Computed values

* InSn<sub>2</sub>TaO<sub>8</sub> (C2/c): HSE06 calculated direct gap E<sub>g</sub>^dir 4.40 eV
* Mg2B3N3Te2 (P321): HSE06+D3 calculated direct gap E<sub>g</sub>^dir 4.11 eV, ρ 3.55 g/cm3, E<sub>compound</sub> − E<sub>competing</sub> phases 102 meV per atom
* chalcopyrite CuBS<sub>2</sub>: HSE06 calculated direct gap E<sub>g</sub>^dir 2.74 eV; vs experimental value: band gap = 3.61 eV (powder, UV-Vis diffuse reflectance)
* ScAlO<sub>3</sub> perovskite (Pnma): HSE06 calculated direct gap E<sub>g</sub>^dir 6.74 eV
* NaMgGeSe<sub>3</sub> (P-31m): HSE06 calculated direct gap E<sub>g</sub>^dir 2.98 eV
* CdCl2-type MgCl<sub>2</sub>: r2SCAN+rVV10 calculated direct gap E<sub>g</sub>^dir 6.51 eV; vs experimental value: band gap = 9.2 eV
* LaN (I4mm): r²SCAN calculated direct gap E<sub>g</sub>^dir 0.48 eV
* BeSbF<sub>5</sub> (P4/n): HSE06 calculated direct gap E<sub>g</sub>^dir 6.31 eV, calculated E<sub>g</sub> (with SOC) 6.19 eV